Simulation summary

crystal, symmetry, system, functional, result
nickel tantalum sulfide (NiTa3S6), "P6_322, No. 182", -, r2SCAN meta-GGA, total magnetic moment per atom 0.0 μ_B/atom
neodymium samarium tantalum oxide (NdSm2Ta3O12), "P2/c, No. 13", -, "r2SCAN, of the electrons alone, at long wavelengths", birefringence δ 0.109; refr. index 2.081
ordered Ba0.2Sr0.8O, "R-3m, No. 166", -, r2SCAN+rVV10, cell volume per atom 18 Å3/atom
beta-divanadium nitride, -, (10-10) face, r2SCAN meta-GGA, workfunction 3.4 eV
TiBe8Ge7P16, "P-4, No. 81", -, r2SCANh, calculated band gap E_g 1.4 eV
scandium zirconium nitride (Sc2ZrN2), "R-3m, No. 166", -, r2SCAN+rVV10, site magnetic moment (max.) 0.12 μB; magnetization 0.00 T; modulus of the electron spin polarization P(E_F) 0.00 %; FM stabilisation energy against the most favourable competing order -33 meV per magnetic atom
LiIr2Ge, Fm-3m, -, "a learned potential, on slabs that it relaxed and DFT didn't", "Wulff-averaged surface energy from slabs optimized by a machine learning interatomic potential without DFT relaxation 2.35 J/m^2; area fraction of the dominant facet family in the Wulff shape (MLIP-relaxed slabs, no DFT relaxation) 46 %; Wulff shape flatness (MLIP-relaxed slabs, no DFT relaxation) 1; Wulff shape elongation (MLIP-relaxed slabs, no DFT relaxation) 1; Wulff shape sphericity (MLIP-relaxed slabs, no DFT relaxation) 0.97"
sodium strontium thorium nitride (Na2Sr2Th3N6), "R-3m, No. 166", -, r2SCAN+rVV10, cell volume per atom 17 Å3/atom
Li11Mg6Al15As4Se8S20, "P-42m, No. 111", -, HSE06 hybrid DFT, calculated minimum direct band gap 3.68 eV; calculated band-gap energy (incl. SOC) 3.62 eV
LiCa4B3N6, "Im-3m, No. 229", -, "an estimate of Ce³⁺'s light (PBEsol ΔSCF and a learned potential's force constants, scaled to measurement)", est. Ce(III) 5d-to-4f transition energy in emission 2.36 eV
Gd8RhTa7O32, C2, -, HSE06 hybrid DFT, calculated band-gap energy (incl. SOC) 1.99 eV
Rb2MgSiTe2Se2, "P-42_1m, No. 113", -, r2SCAN+rVV10, shear modulus 12 GPa; E 31 GPa